First-principles data

1. SrCa4Ag5 [P4/mmm]: PBEsol+SOC density of states within about 0.2 eV of the Fermi level 0.690 states/eV per atom
2. WS2 (tungsten(IV) sulfide), isolated sheet, -1% biaxial strain in its plane: DFT (PBEsol) ionization energy 5.70 eV
3. Sn2GeC [P-6m2]: DFT (PBEsol) formation energy 0.66 eV/atom
4. YLa2O4Cl [P4/mmm]: SOGGA computed band gap 2.57 eV
5. anti-K2NiF4-type Ca4Bi2O, +3% biaxial strain in the (100) plane: HSE06 hybrid DFT lattice constant c 17.05 Å, density 5.065 g/cm³, mean distance to the nearest neighbour 2.769 Å, shortest distance from Ca to its first shell of neighbours 2.338 Å, longest distance from Ca to its first shell of neighbours 2.794 Å, strain normal to the (100) plane -1.429 %; vs expt.: unstrained Ca4Bi2O (I4/mmm): c = 16.505 Å
6. Ti2Co2Al [Immm]: SevenNet-0 (machine-learned potential) lowest optical phonon at the zone centre (negative if imaginary) 44.07 cm⁻¹
7. BaYPt4 [F-43m]: MACE-MPA-0 (machine-learned potential) shear modulus (Hill average) 36.76 GPa, Young's modulus (Hill average) 100.2 GPa, elastic constant C11 162.2 GPa, elastic constant C12 101.6 GPa, elastic constant C44 41.85 GPa, Poisson's ratio (Hill average) 0.363
8. ZnGaAsS [R3m], -1.6% biaxial strain in the (0001) plane: HSE06 hybrid DFT computed band gap 1.84 eV
9. LuGe3 [Cmcm]: GAM (remark: doubtful: it relaxed to a cell whose proportions differ from the given one's by over 8%) formation energy -0.19 eV/atom
10. NbCo2NiSi5 [P3m1]: MS1 computed band gap 0.00 eV
11. Ga7N5P2 [I-4m2]: PET-MAD-S 1.6 (machine-learned potential) formation energy -0.45 eV/atom
12. CaRuPb2O6 [R-3], +4.5% uniaxial strain along [1-100], other dimensions held: r2SCAN meta-GGA density of states within about 0.2 eV of the Fermi level 0.216 states/eV per atom, spin polarisation near the Fermi level 99.38 %, largest spin moment on one atom 1.335 μB, uniaxial stress, positive in tension 6.032 GPa
13. LaRuSn [P4/nmm]: PET-MAD-S 1.6 (machine-learned potential) elastic constant C44 18.63 GPa, Poisson's ratio (Hill average) 0.292
14. lonsdaleite elemental silicon: DFT (PBEsol) computed smallest direct gap 0.960 eV; vs expt.: Si (Fd-3m): smallest direct gap = 3.4 eV (298 K, at Γ)
15. C10H4Br2N4S4 [P21/c], at 1 GPa: HISS computed smallest direct gap 2.031 eV, hole mass (harmonic mean over directions) 1.051 m_e
16. NiPtIn3 [P2/m]: PET-OMat-S (machine-learned potential) volume 19.7 Å³/atom